Task: estimate the RPBE result for alpha-Sn.
Answer: volume 38.0 A^3/atom
Measurements on it find a volume of 34.19 Å³/atom (diffraction).

Q: What does DFT (PBEsol) give for fluorite HfO2 (P = 6 GPa)?
A: The volume is 10.5 A^3/atom.
In experiments on HfO2 (Fm-3m) at ambient pressure, the volume is 11.15 Å³/atom (diffraction).